formula, symmetry, system, theory, mean atomic volume [Å³/atom], observed
V2Ti2CN3, Pmm2, -, PET-MAD-S 1.6 (machine-learned potential), 9, -
Al₂Sc₃YN₆, "P-3m1, trigonal", -, DFT (r2SCAN), 11, -
Ge₂SSe₃, "P3m1, trigonal", -, DFT (LDA), 21, -
HfSiO₄, "P-3m1, trigonal", -, MACE-MPA-0+D3(BJ) (machine-learned potential), 23, HfSiO4 (I41/amd): volume 10.73 Å³/atom (diffraction)
zinc-blende SiGe, F-43m, +0.8% biaxial strain in the (110) plane, GFN1-xTB (tight binding), 23, -
HfGeO₄, "P-42₁m, tetragonal", biaxially strained by +1.2% in the (001) plane, revTPSS, 11, unstrained HfGeO4 (I41/a): volume 10.34 Å³/atom (diffraction)
GeAs₂S₂Te₂, "Imm2, orthorhombic", -, DFT (PBE), 27, -
Hf2ZrTiO8, Pm, -0.8% biaxial strain in the (001) plane, DFT (PBEsol), 11, -